Calculated properties

| compound | symmetry | case | measured | functional | remark | result |
|---|---|---|---|---|---|---|
| ordered Hg0.4Zn0.6S | R3m, No. 160 | - | - | hybrid DFT (HSE06) | - | lowest optical phonon at the zone centre (negative if imaginary) 25.26 cm⁻¹ |
| ordered BaGaAlSe3.5S0.5 | Cm, No. 8 | - | - | DFT (PBEsol) | - | static permittivity 9.6 |
| Ge3Si2C | I-4m2, No. 119 | - | - | hybrid DFT (HSE06) | doubtful: it includes the strain energy of another functional's geometry | energy of formation 0.41 eV/atom |
| lithium zinc nitride (LiZnN) | R3m, No. 160 | - | - | DFT (r2SCAN) | - | density of states within about 0.2 eV of the Fermi level 0.147 states/eV per atom |
| Ba2PdAuP2 | P-6m2, No. 187 | - | - | MACE-MPA-0 (machine-learned potential) | - | volume 25.3 Å³/atom |
| Mg3ZnSi2O8 | P-3m1 | - | - | r2SCAN+rVV10 | - | energy of formation -2.83 eV/atom |
| ordered InP0.75Sb0.25 | Amm2, No. 38 | +0.75% biaxial strain in the (100) plane | - | SOGGA | without LO-TO splitting | top optical phonon 303 cm-1 |
| WTi2S5Te | P3m1, No. 156 | on the lattice of WMo2S5Te | - | DFT (LDA) | - | density of states within about 0.2 eV of the Fermi level 0.600 states/eV per atom; spin polarisation near the Fermi level 13.08 %; largest spin moment on one atom 0.220 μB |
| Ti2MnFeRu4 | I4/mmm | - | - | DFT (r2SCAN) | - | density 9.185 g/cm³; mean distance to the nearest neighbour 2.618 Å; lattice constant a 6.013 Å; lattice constant c 6.108 Å; mean distance from the Ti site to its 8 nearest neighbours 2.618 Å |
| TiSnTe | P4/nmm, No. 129 | - | - | DFT (LDA) | - | density of states within about 0.2 eV of the Fermi level 0.396 states/eV per atom |
| diniobium pentoxide (Nb2O5) | C2/m, No. 12 | +2% uniaxial strain along [001] | unstrained Nb2O5 (orthorhombic, Pbam): band gap 3.5 eV | HSE12s | - | theoretical smallest direct gap 4.416 eV |
| In4AlAs2NSb2 | Cm, No. 8 | - | - | DFT (r2SCAN) | - | energy of formation -0.17 eV/atom |
| ordered Ge0.5Si0.5SSe | C2, No. 5 | - | - | DFT (PBEsol) | - | static permittivity 9.5 |
| NaGaS2 | I4/mcm, No. 140 | - | - | DFT (PBEsol) | - | elastic constant C33 100.7 GPa; elastic constant C44 3.84 GPa; highest zone-centre vibration of the computed cell 382.0 cm⁻¹; Poisson's ratio (Hill average) 0.334 |
| ordered SnS0.25Se1.75 | P3m1, No. 156 | - | - | MACE-MPA-0 (machine-learned potential) | doubtful: it includes the strain energy of another functional's geometry | energy of formation -0.34 eV/atom |
| antiperovskite Mn3PtN | Pm-3m, No. 221 | - | volume 12.53 Å³/atom (diffraction) | r2SCAN+rVV10 | not the ground state | volume 12.4 Å³/atom |
| wurtzite mercury(II) selenide | - | - | HgSe (cubic, F-43m): formation enthalpy -59 kJ/mol | DFT (LDA) | doubtful: it includes the strain energy of another functional's geometry | energy of formation -0.21 eV/atom |
| IrAg2CuAl4 | P3m1, No. 156 | - | - | DFT (PBEsol) | - | volume 15.5 Å³/atom |
| BaMgSe2 | R3m, No. 160 | - | - | MS2 | - | energy of formation -1.65 eV/atom |
| Ba2SnTe3 | P-3m1, No. 164 | - | - | DFT (r2SCAN) | - | volume 40.2 Å³/atom |
| BeCd2Hg2Se5 | I-4m2, No. 119 | - | - | PET-OMat-S (machine-learned potential) | - | energy of formation -0.43 eV/atom |
| dihafnium sulfide (Hf2S) | P6_3/mmc, No. 194 | -1.5% biaxial strain in the (0001) plane | - | MS-B86bl | - | theoretical band gap 0.00 eV |
| HfPtZn4 | P6/mmm | - | - | MACE-MPA-0 (machine-learned potential) | - | lowest optical phonon at the zone centre (negative if imaginary) 60.96 cm⁻¹ |
| Mg4SSeTe2 | Amm2 | - | - | DFT (r2SCAN) | - | density 3.341 g/cm³; mean distance to the nearest neighbour 2.589 Å; lattice constant a 4.346 Å; lattice constant b 8.695 Å; lattice constant c 12.19 Å; mean distance from the Mg site to its 4 nearest neighbours 2.659 Å |
| VGeAs | I4mm, No. 107 | - | - | PET-OMat-S (machine-learned potential) | - | lowest optical phonon at the zone centre (negative if imaginary) 163.0 cm⁻¹ |
| ZrSi2C3 | Imm2, No. 44 | -3.6% biaxial strain in the (100) plane | - | r2SCAN-L | - | energy relative to the unstrained cell 47.68 meV/atom; mean in-plane stress, positive in tension -17.86 GPa |
| NbMoS3Se | P3m1, No. 156 | - | - | DFT (PBEsol) | - | density of states within about 0.2 eV of the Fermi level 0.503 states/eV per atom |
| B1 cadmium(II) selenide | - | at 0.5 GPa | CdSe (P63mc) at ambient pressure: zone-centre TO phonon 20.6 meV, or 166 cm⁻¹ (300 K) | DFT (LDA) | without LO-TO splitting | top optical phonon 111 cm-1 |
| Ga4N3Sb | P3m1, No. 156 | - | - | DFT (r2SCAN) | - | volume 15.6 Å³/atom |
| TlInZnSiTe4 | I222, No. 23 | - | - | hybrid DFT (HSE06) | - | lattice constant a 6.794 Å; lattice constant b 8.505 Å; lattice constant c 8.561 Å; density 6.197 g/cm³; mean distance to the nearest neighbour 2.768 Å; shortest distance from Zn to its first shell of neighbours 2.692 Å |
| HfZrN2O | I4mm, No. 107 | - | - | DFT (PBEsol) | - | shear modulus (Hill average) 40.91 GPa; Young's modulus (Hill average) 113.1 GPa; elastic constant C11 197.4 GPa; elastic constant C12 137.5 GPa; elastic constant C13 129.5 GPa |
| Ni2TiAl | Fm-3m | - | - | PET-OMat-S (machine-learned potential) | - | volume 12.7 Å³/atom |